Calculated properties

r²SCAN run on iron ruthenium silicide (Fe3RuSi4) (Im-3m) finished: heat of formation = -0.3 eV atom⁻¹
r²SCAN run on Li2TiBO5 (P4/nmm) finished: magnetic moment per atom = 0.1 μB/atom
r2SCAN+rVV10 run on SiCl (silicon monochloride) (P-3m1) finished: shear modulus = 16 GPa, modulus of elasticity in tension = 39 GPa
r²SCAN run on CdSnSBr2 (Cmcm) finished: ion-clamped dielectric constant (r²SCAN) = 5.68
HSE06 run on beta-Cu2HgI4 (I-42m) finished: calculated minimum direct energy gap = 1.80 eV; vs expt.: Cu2HgI4 (I-42m): band gap = 1.96 eV (film, optical measurement)
PBE run on NbN (niobium mononitride) (P63/mcm) finished: density = 7.60 g/cm3, decomposition energy ΔE_d (compound minus competing phases) = 216 meV/atom, cohesive energy = 7.07 eV atom⁻¹, electronic density of states at the Fermi level N(E_F) = 0.45 per eV per atom; vs expt.: NbN (hexagonal): density = 8.4 g/cm³; NbN (phase not stated): cohesive energy = 347 kcal/mol
r2SCAN+rVV10 run on Cs2PdGeCl6 (Fm-3m) finished: density = 4.13 g/cm3, decomposition energy ΔE_d (compound minus competing phases) = 76 meV/atom, cohesive energy = 3.30 eV atom⁻¹
r²SCAN run on lithium strontium niobium sulfide (LiSrNbS4) (I-4) finished: magnetic moment per atom = 0.0 μB/atom
PBE run on cobalt tantalum oxide (CoTaO4) (I41md) finished: heat of formation = -2.0 eV atom⁻¹
HSE06 run on CsTaF6 (cesium hexafluorotantalate(V)) (Fm-3m) finished: heat of formation = -3.4 eV atom⁻¹
r2SCAN+rVV10 run on Na2Li2TeO5 (C2/m) finished: magnetic moment per atom = 0.0 μB/atom
PBE run on Ni3Sn-type Ni3In finished: largest atom-resolved magnetic moment = 0.21 μ_B, μ_0M_s = 0.12 T, absolute DOS spin polarization at E_F = 69 %, min(E_non-FM) − E_FM = 1 meV per magnetic atom
HSE06 run on CuAl2PN4 (I-4) finished: calculated VBM–CBM gap = 3.5 eV
HSEsol run on indium titanium bromide (In2TiBr6) (Fm-3m) finished: magnetic moment per atom = 0.0 μB/atom
r²SCAN run on lithium beryllium cadmium phosphide (Li5Be2Cd3P5) (C2) finished: shear modulus = 47 GPa, modulus of elasticity in tension = 113 GPa
PBE run on BiOF (P4/nmm) finished: mean atomic volume = 14 Å³/atom; vs expt.: volume = 14.57 Å³/atom (diffraction)
r2SCAN+rVV10 run on PtCuGa3 (P3m1) finished: mean atomic volume = 16 Å³/atom
rev-vdW-DF2 run on Cs2Ta3I6Cl3 (C2/m) finished: ΔE_rxn for decomposition yielding solid iodine = 0.63 eV per I atom
r²SCAN run on La-Pd-Au compound LaPd3Au2 (P6/mmm) finished: occupied Au d-band center = -4.73 eV
PBE run on Zr-Ga compound ZrGa4 (I4/mmm) finished: shear modulus = 39 GPa, modulus of elasticity in tension = 100 GPa
r2SCAN+rVV10 run on CaAl2Cl8 (C2/c) finished: density = 2.12 g/cm3, decomposition energy ΔE_d (compound minus competing phases) = 5 meV/atom, cohesive energy = 3.95 eV atom⁻¹
PBEsol, quasi-harmonic to first order run on Nb-Ni-Be compound NbNi2Be3 (P6/mmm) finished: PBEsol coefficient of linear thermal expansion (CLTE) at room temperature, averaged over the three axes = 8.2 10⁻⁶/K, DFT-PBEsol average linear TEC in the range 300–1000 K = 9.7 10⁻⁶/K, PBEsol Grüneisen parameter γ at room temperature = 1.42, thermal pressure coefficient αK_T at room temperature (PBEsol) = 4.53 MPa/K
r²SCAN run on chromium manganese boride (Cr2MnB3) (Cmcm) (remark: the magnetic order is undecided) finished: largest atom-resolved magnetic moment = 2.26 μ_B, μ_0M_s = 0.10 T, absolute DOS spin polarization at E_F = 10 %, min(E_non-FM) − E_FM = -30 meV per magnetic atom
r²SCAN run on Zr-Pt-Sn compound ZrPtSn (Pnma) finished: magnetic moment per atom = 0.0 μB/atom
r2SCAN+rVV10 run on tantalum tungsten palladium selenide (Ta11W3Pd2Se2) (P4mm) finished: density = 15.43 g/cm3, decomposition energy ΔE_d (compound minus competing phases) = 6 meV/atom, cohesive energy = 7.59 eV atom⁻¹, electronic density of states at the Fermi level N(E_F) = 0.49 per eV per atom
HSE06 run on Pr2O3 (praseodymium sesquioxide) (R-3c) finished: density = 6.38 g/cm3; vs expt.: Pr2O3 (hexagonal, P-3m1): density = 6.9 g/cm³ (298 K)
r²SCAN run on silver chromium titanium selenide (AgCrTiSe4) (Ima2) finished: largest atom-resolved magnetic moment = 2.94 μ_B, μ_0M_s = 0.00 T, min(E_non-FM) − E_FM = -4 meV per magnetic atom
r²SCAN run on LiBa2OsO6 (Fm-3m) finished: largest atom-resolved magnetic moment = 0.45 μ_B, μ_0M_s = 0.09 T, absolute DOS spin polarization at E_F = 96 %, min(E_non-FM) − E_FM = 8 meV per magnetic atom
r²SCAN run on La2MgSb4 (P-4m2) finished: mean atomic volume = 31 Å³/atom
r2SCAN+rVV10 run on TiSCl (Pmmn) finished: heat of formation = -1.8 eV atom⁻¹
r²SCAN run on cesium lutetium fluoride (CsLu2F7) (Cmmm) finished: mean atomic volume = 17 Å³/atom
PBE run on Ge5B2O7Te6 (P1) finished: heat of formation = -1.0 eV atom⁻¹